Simulation summary

With PBEsol+D3, we obtain for Br₆GeRb₂Sn [P4/mmm, no. 123] a formation energy from the elements of -1.51 eV atom⁻¹.

With PBE0, we obtain for Ge3Sn [P-3m1] (+1.6% biaxial strain in the (0001) plane) (remark: doubtful: the step to a band edge, which was taken from another method's bands, may not hold here) a calculated minimum direct band gap of 0.620 eV.

Calculations on GaIn₂Sb₃ [P3̄m1, no. 164] with SevenNet-l3i5 (machine-learned potential) yield an average volume per atom of 27.6 Å³/atom.

With PBE+U, we obtain for FeB2O4F [P1] a maximum spin magnetic moment on a single atom of 4.320 μ_B.

With rSCAN, we obtain for Al₅Nb [P6₃22, no. 182] an average volume per atom of 16.0 Å³/atom.

Calculations on N₂PbTi [R3̄m, no. 166] with PBE yield an average volume per atom of 13.3 Å³/atom.

With HSE06, we obtain for AsCd₂Cl [R3m, no. 160] a calculated band gap Eg of 0.00 eV.

With LDA, we obtain for NiP₄Pb₃ [I4̄2m, no. 121] (biaxial ε∥ = +2%, (100) plane) a density of states within about 0.2 eV of the Fermi energy of 0.202 states/eV per atom, an energy difference ΔE with respect to the unstrained lattice of 4.612 meV atom⁻¹ and a mean in-plane stress (negative in compression) of 1.546 GPa.

Calculations on Cd₃STe₂ [I4̄m2, no. 119] with PW91 yield an average volume per atom of 32.5 Å³/atom.

With GW (G0W0 from PBE), we obtain for SrAl2ZrO6 [R32] (at 16 GPa) a calculated minimum direct band gap of 5.542 eV.

Calculations on dhcp magnesium metal with PBEsol (remark: doubtful) yield an average electron speed at the Fermi level of 8.739 10⁵ m/s.

Calculations on Ba₂O₆TaZr [P4/mmm, no. 123] with MACE-MPA-0 (machine-learned potential) yield a formation energy from the elements of -3.18 eV atom⁻¹.

With MACE-MPA-0 (machine-learned potential), we obtain for GeNi₄Si₃Ti₄ [Pm, no. 6] a B0 of 160 GPa.

Calculations on Mo₂SSe₃ [Imm2, no. 44] with GFN1-xTB (tight binding) (remark: doubtful: it relaxed to a cell whose proportions differ from the given one's by over 8%) yield an electron effective mass m* of 0.88 m_0.

In experiments on BaCd2P2 (P-3m1), a = 4.402 Å (powder, Guinier X-ray diffraction). Calculations on BaCd₂P₂ [P3̄m1, no. 164] with PBE yield a unit-cell parameter a of 4.446 angstrom, a lattice constant c of 7.596 angstrom, a mass density of 5.416 g cm⁻³ and a nearest-neighbor distance averaged over all atoms of 2.800 angstrom.

With PBE, we obtain for Ca₂NbO₆Ru [I4/m, no. 87] a formation energy from the elements of -2.41 eV atom⁻¹.